compound & symmetry & system & theory & remark & result & observed \\
\hline
YCuS2 & P2/m & - & r2SCAN & - & directionally averaged hole effective mass (harmonic mean) 0.564 mₑ & - \\
thortveitite-type zinc diphosphate & - & - & HSE06 & - & formation energy from the elements -2.10 eV per atom & Zn2P2O7 (C2/c): formation enthalpy -600 kcal/mol, or -2.365 eV/atom (single crystal, 298.15 K) \\
Sn2Ge5Si & P3m1 & -1.5% uniaxial strain along [0001] & r2SCAN & without LO-TO splitting & highest-frequency Γ mode without LO–TO splitting 385 1/cm & - \\
Ta2Ga & I4/mmm & - & optB86b-vdW & - & DOS within ~0.2 eV of E_F 0.803 states/eV per atom; average v_F 3.166 10⁵ m/s & - \\
purple plague (AuAl2) & Fm-3m & (111)-plane biaxial strain: -1% & HSE06 & without LO-TO splitting & highest-frequency Γ mode without LO–TO splitting 264 1/cm & - \\
In2Ga2PAs3 & R3m & 1 GPa & PBEsol & - & atomic volume 24.3 Å3/atom & - \\
B2NP & P3m1 & - & PBEsol & - & atomic volume 8.7 Å3/atom & - \\
MnHfCl6 & R-3 & - & HISS & - & atomic volume 24.9 Å3/atom & - \\
Zr2CuH2 & I4/mmm & - & vdW-DF2 & - & formation energy from the elements -0.34 eV per atom & - \\
MgCdTeS & Pm & - & HSE06 & - & calculated E_g^dir 1.901 eV & - \\
CaMg3Se4 & Cm & -2.4% uniaxial strain along [010] & r2SCAN+D3(BJ) & - & calculated band gap 3.21 eV & - \\
hexagonal tungsten carbide & - & under uniaxial strain of +1.6% in the [0001] direction & HSE06 & - & DOS within ~0.2 eV of E_F 0.078 states/eV per atom; strain energy 7.956 meV/atom; tension-positive uniaxial stress 15.47 GPa & - \\
SrBiAgSe3 & Cmcm & - & PBEsol & doubtful & directionally averaged hole effective mass (harmonic mean) 0.364 mₑ & - \\
Co2NiGe2 & R3m & +1.6% strain along the [11-20] axis, no transverse cell relaxation & PBEsol & without LO-TO splitting & highest-frequency Γ mode without LO–TO splitting 274 1/cm & - \\
BeCdGe2As4 & I-4 & - & PBEsol & - & calculated E_g^dir 0.350 eV & - \\
WRu2Cu & Fm-3m & - & PBEsol & - & DOS within ~0.2 eV of E_F 1.068 states/eV per atom; average v_F 3.134 10⁵ m/s; isotropic shear modulus μ (Hill approximation) 80.01 GPa; Young's modulus (Voigt–Reuss–Hill average) 220.0 GPa; ν_H 0.375 & - \\
Nb2IrAl3 & P63/mmc & - & PET-OMat-S (machine-learned potential) & - & formation energy from the elements -0.61 eV per atom & - \\
Ga4PAsSb2 & P-4m2 & on the lattice of In4PAsSb2 & HISS+SOC & doubtful: the k-points may have missed a band edge, or a crossing of bands & calculated E_g^dir 0.149 eV & - \\
NaScPb2O6 & R3 & (10-10)-plane biaxial strain: +1% & MS2 & - & calculated E_g^dir 1.133 eV & - \\
selenium(IV) oxide & Aea2 & - & LDA & - & formation energy from the elements -0.63 eV per atom & SeO2 (P42/mbc): formation enthalpy -230 kJ/mol (298 K) \\
Ta4W2Ru3 & P-3m1 & - & PET-MAD-S 1.6 (machine-learned potential) & - & isotropic shear modulus μ (Hill approximation) 89.39 GPa; Young's modulus (Voigt–Reuss–Hill average) 234.6 GPa; elastic stiffness constant C11 329.8 GPa; elastic stiffness constant C12 150.9 GPa; elastic stiffness constant C13 144.1 GPa; elastic stiffness constant C33 334.4 GPa & - \\
Sc6SiGeC2 & Fm-3m & +1.6% biaxial strain in the (001) plane & v2-sregTM & - & DOS within ~0.2 eV of E_F 0.487 states/eV per atom & - \\
Sr2HfTe4 & Pbam & - & AM05 & - & directionally averaged hole effective mass (harmonic mean) 0.360 mₑ & - \\
Hf2Ti2N3 & Imm2 & - & HSE06 & doubtful: the average over energy may be far from the value at the Fermi level itself, and can even change the other way & DOS within ~0.2 eV of E_F 0.288 states/eV per atom & - \\
TlTaF6 & R-3 & - & PBEsol & - & calculated band gap 5.15 eV & - \\
Ti2V3Pd & R-3m & - & PBEsol & - & elastic stiffness constant C33 318.9 GPa; elastic stiffness constant C44 77.99 GPa; ν_H 0.313; isotropic aggregate V_P 6.419 km/s; v_t (polycrystal) 3.347 km/s; elastic-constant Debye temperature T_D 456.4 K & - \\
Ti4IrZn3 & P4/mmm & - & PET-OMat-S (machine-learned potential) & - & lowest ω_opt(Γ) (< 0 if imaginary) 47.43 1/cm & - \\
Ga2Al2P3Sb & C2 & - & PET-OMAD-S (machine-learned potential) & - & elastic-constant Debye temperature T_D 383.8 K & - \\
Al3B2As4Sb & R3m & - & PET-MAD-S 1.6 (machine-learned potential) & - & formation energy from the elements -0.07 eV per atom & - \\
B4 magnesia & - & - & BEEF-vdW & - & atomic volume 12.2 Å3/atom & MgO (Fm-3m): volume 9.35 Å³/atom (300 K, diffraction) \\
BaMg3O4 & Pm-3m & - & RPA@r2SCAN & - & formation energy from the elements -2.30 eV per atom & - \\
Sc2SbAsO6 & R3m & (10-10)-plane biaxial strain: -1.6% & r2SCAN & - & atomic volume 14.4 Å3/atom & - \\